Computed values

NiAg2 (space group Immm) was studied in DFT (r2SCAN), where its Fermi-surface average of vF equals 5.126 10⁵ m/s. PtNiGeSi (space group Pmn21) (+2.25% [100]/[010] shear strain) was studied in DFT (PBEsol), where its DOS at the Fermi level equals 0.313 states/eV per atom, its total energy per atom referenced to zero strain equals 1.906 meV/atom and its τ_shear equals 1.919 GPa. Within Stillinger-Weber (force field), Cd5S3Se2 (space group R3m) (+1% equibiaxial strain in (0001)) is found to have a volume per atom of 26.3 Å³/atom. PbGeC2 (space group P-4m2) (ε_[110] = +1%, uniaxial) was studied in DFT (PBEsol), where its total energy per atom referenced to zero strain equals 0.733 meV/atom and its stress along the uniaxial loading direction (positive for tension) equals 1.663 GPa. Within PET-OMAD-S (machine-learned potential), HfPtSiP (space group P4/nmm) is found to have a volume per atom of 15.6 Å³/atom. Within SevenNet-l3i5 (machine-learned potential), MoIr (space group P-6m2) is found to have a volume per atom of 15.1 Å³/atom. As measured, MoIr (Pmma) has a volume of 14.64 Å³/atom (diffraction). Within PBE+D3, CuSn2ZnO4 (space group P4mm) (at 1 GPa) is found to have a calculated electronic band gap of 0.00 eV. TiAlNb5Ru7 (space group Amm2) (ε_[010] = +2%, uniaxial) was studied in DFT (PBE), where its volume per atom equals 15.6 Å³/atom. BaPbHf2O6 (space group P4/mmm) was studied in DFT (PBEsol), where its arithmetic mean of the Voigt and Reuss shear moduli equals 95.54 GPa, its E_VRH equals 242.0 GPa, its elastic constant C11 equals 340.0 GPa, its elastic constant C12 equals 90.75 GPa and its elastic constant C13 equals 86.96 GPa. Within DFT (PBEsol), In4Sb3Bi (space group Pmm2) (+1.5% [010]/[001] shear strain) is found to have a total energy per atom referenced to zero strain of 0.561 meV/atom and a τ_shear of 0.345 GPa. GeSi5 (space group C2/m) (+3.6% equibiaxial strain in (100)) was studied in DFT (PBEsol), where its total energy per atom referenced to zero strain equals 26.97 meV/atom and its average in-plane stress (σxx + σyy)/2 (tensile > 0) equals 5.650 GPa. InGaSb2 (space group P3m1) was studied in DFT (r2SCAN), where its formation energy per atom equals -0.20 eV/atom. In3Ga2AlN6 (space group P3m1) (+4.5% [11-20]/[1-100] shear strain) was studied in DFT (PBEsol), where its average distance from each atom to its closest neighbor equals 1.988 Å, its minimum first-shell coordination distance d_min of N equals 1.868 Å and its longest center-to-vertex distance in the N coordination polyhedron equals 2.180 Å. Within DFT (PBE), NaCoZr2H11 (space group C2/m) is found to have a volume per atom of 9.0 Å³/atom. CuSnPbBr6 (space group P312) (at 8 GPa) was studied in DFT (r2SCAN), where its density of electronic states g(E) within roughly 0.2 eV on either side of the Fermi level equals 0.216 states/eV per atom. An atomically thin sheet of Mo2SeS3 (-0.8% uniaxial strain along the shortest lattice vector) was studied in GFN1-xTB (tight binding), where its reciprocal of the direction-averaged inverse hole effective mass equals 1.401 mₑ, its total energy per atom referenced to zero strain equals 0.498 meV/atom and its uniaxial stress (tension positive) equals -0.645 N/m. Pb2ZrTiO6 (space group I4/m) (+1.6% equibiaxial strain in (001)) was studied in DFT (PBEsol), where its ε⊥ (normal to the (001) plane) equals -1.156 %. Within DFT (PBEsol), InGa4AlAs6 (space group R3) is found to have an effective mass of electrons of 0.03 mₑ. Within DFT (PBE), TiMoRu6 (space group P-6m2) is found to have a volume per atom of 14.3 Å³/atom. Within SevenNet-l3i5 (machine-learned potential), B2 CdAg is found to have a volume per atom of 19.6 Å³/atom. Experimentally, CdAg (Pm-3m) has a volume of 18.46 Å³/atom (diffraction). Within HSE06@PBE, Rb5Cl3Br2 (space group Immm) (same cell size and shape as K5Cl3Br2) is found to have a calculated electronic band gap of 6.02 eV. tetragonal Cu2HgI4 (ε_[110] = +2.4%, uniaxial) was studied in DFT (PBE), where its reciprocal of the direction-averaged inverse hole effective mass equals 0.489 mₑ, its total energy per atom referenced to zero strain equals 1.569 meV/atom and its stress along the uniaxial loading direction (positive for tension) equals 0.627 GPa. Mn2NF2Cl (space group Pmmm) was studied in DFT (PBE) (remark: not the ground state), where its magnetization M equals 1.12 Bohr magnetons per atom. Within DFT (PBE), InNbO4 (space group Cmmm) (+2.4% equibiaxial strain in (010)) is found to have a volume per atom of 13.3 Å³/atom. Experiment gives unstrained InNbO4 (P2/c) a volume of 11.96 Å³/atom (diffraction).